First-principles data

ordered Al0.25In0.75P (P-43m, no. 215), +2% strain along the [110] axis, no transverse cell relaxation
functional: DFT-PBEsol
frequency of the lowest Γ-point optical mode (negative values denote imaginary frequencies): 66.17 cm⁻¹

ZrSnS2Se2 (Pm, no. 6)
functional: DFT (LDA)
frequency of the lowest Γ-point optical mode (negative values denote imaginary frequencies): 58.50 cm⁻¹

NbRu2IrO8 (Cmm2)
functional: PET-OMat-S (machine-learned potential)
frequency of the lowest Γ-point optical mode (negative values denote imaginary frequencies): 123.2 cm⁻¹

2H-zinc sulphide, -3% uniaxial deformation along [1-100]
functional: DFT-PBE
frequency of the lowest Γ-point optical mode (negative values denote imaginary frequencies): 68.48 cm⁻¹
mean clamped-ion dielectric constant: 5.859
polarization-averaged long-wavelength refractive index: 2.421
expt.: unstrained ZnS (F-43m): refractive index 2.364 (at 600 nm, minimum deviation in a prism); unstrained ZnS (phase not stated): electronic permittivity 5.13 (square of refractive index)